DFT results

Within HSE06, O4 Pb1 Ti1 (space group No. 88) is found to have a computed VBM–CBM gap of 2.80 eV. The (131) surface of Lu2Ir3B6 (space group Cmmm) was studied in r2SCAN, where its surface energy σ equals 2.26 J/m2. Li6 O6 Rb1 Ta1 (space group No. 166) was studied in r2SCAN, where its E_form equals -2.38 eV/atom. Within r2SCAN, Ac1 Bi16 Gd15 O48 (space group No. 146) is found to have a compression modulus of 72 GPa. Hg2 Mg3 Se5 (space group No. 44) was studied in r²SCAN+rVV10, where its theoretical density equals 5.32 g/cm3, its energy relative to the most stable decomposition products equals 35 meV atom⁻¹ and its E_coh per atom equals 2.99 eV/atom. Ba1 La2 O4 (100) (space group No. 227) was studied in r²SCAN+rVV10 (remark: from the mean of two faces 0.5 eV apart), where its semi-local DFT electron affinity (EA) equals 0.26 eV and its semi-local DFT ionization potential (IP) equals 4.13 eV. Within a learned potential, on slabs that it relaxed and DFT didn't, Cu7 Rh1 (space group No. 225) (face: (1 0 0)) is found to have a ⟨γ⟩_Wulff (MLIP-relaxed slabs, not DFT-relaxed) of 2.00 J/m2, a fractional contribution of the dominant facet family to the Wulff surface area, using MLFF-relaxed rather than DFT-relaxed slabs of 48 %, a Wulff shape flatness (MLIP-relaxed slabs, no DFT relaxation) of 1, an equilibrium crystal shape (ECS) elongation from MLFF-relaxed slabs without DFT relaxation of 1, an equilibrium morphology sphericity (slabs optimised by ML potential, not by DFT) of 0.96 and a Wulff area fraction of {100} from slabs relaxed with a machine-learned potential and not with DFT of 20.9 %. Within r2SCAN, Cu2 Ga3 Tb1 (space group No. 191) (remark: 4f moments left out) is found to have a total magnetic moment per atom of 0.00 Bohr magnetons per atom. Within r2SCAN, Tm2RuCd2 (space group I4/mmm) (remark: 4f moments left out) is found to have a total magnetic moment per atom of 0.00 Bohr magnetons per atom. Within r²SCAN+rVV10, Bi1 La3 O1 (space group No. 221) is found to have a V/N of 25.8 A^3/atom. Lu1 O32 Ti15 (space group No. 115) was studied in r²SCANh, where its computed VBM–CBM gap equals 0.30 eV. Within r²SCANh, O16 Pt1 Zn7 (space group No. 148) is found to have a computed VBM–CBM gap of 2.62 eV. Within r2SCAN, Mn1 O4 Sc2 (space group No. 227) is found to have a theoretical density of 4.04 g/cm3, an energy relative to the most stable decomposition products of 13 meV atom⁻¹ and an E_coh per atom of 6.52 eV/atom. Within r2SCAN, Mg16NiC24 (space group C2) (no spin) is found to have a V/N of 10.9 A^3/atom. Within r²SCAN+rVV10, alpha-Ti₂Se is found to have a shear modulus of 80 GPa and an E of 202 GPa. As3 Cu1 Sn2 (010) (space group No. 9) (sites: 1) was studied in RPA, on RPBE's structures, where its RPA adsorption energy of CO equals -0.32 eV. Within r²SCAN+rVV10, Al1 K1 Te2 (space group No. 15) is found to have a V/N of 35.1 A^3/atom. Ag2 Cu1 S4 Sn1 (space group No. 121) was studied in r²SCAN+rVV10, where its shear modulus equals 16 GPa and its E equals 45 GPa. Within r2SCAN, interstitial He in Ni7 Ru1 (space group No. 225) (remark: in a cell of 16 atoms) is found to have an interstitial helium binding energy of -4.35 eV and a change in cell volume induced by one extra helium atom of 8.3 Å3. Mg1 N24 Nb8 Zn15 (space group No. 1) was studied in r²SCANh, where its V/N equals 12.6 A^3/atom. enargite-type Cu₃SbS₄ was studied in r²SCAN+rVV10, where its V/N equals 19.1 A^3/atom. In experiments on Cu3SbS4 (I-42m), the volume is 19.49 Å³/atom (diffraction). C3 Sn2 Ti5 (space group No. 166) (spin-paired calculation) was studied in r2SCAN, where its theoretical density equals 6.12 g/cm3, its E_coh per atom equals 6.12 eV/atom and its Fermi-level density of states equals 0.336 per eV per atom. Sb1 Si1 Te3 (space group No. 148) was studied in the study of doping limits (r²SCAN+rVV10, against HSE06's band edges), where its lowest Fermi level attainable by p-type doping, referenced to the VBM equals -0.52 eV. Within r²SCAN+rVV10, Ce1 N2 Sr1 (space group No. 166) is found to have a V/N of 17.0 A^3/atom. When it is measured, the volume is 17.00 Å³/atom (diffraction).